Na4Al3Si3O12I (P-43n): theory against experiment

Volume
- experiment: 16.02 Å³/atom (293 K, diffraction)
- calculated, r²SCAN: 15.88 Å³/atom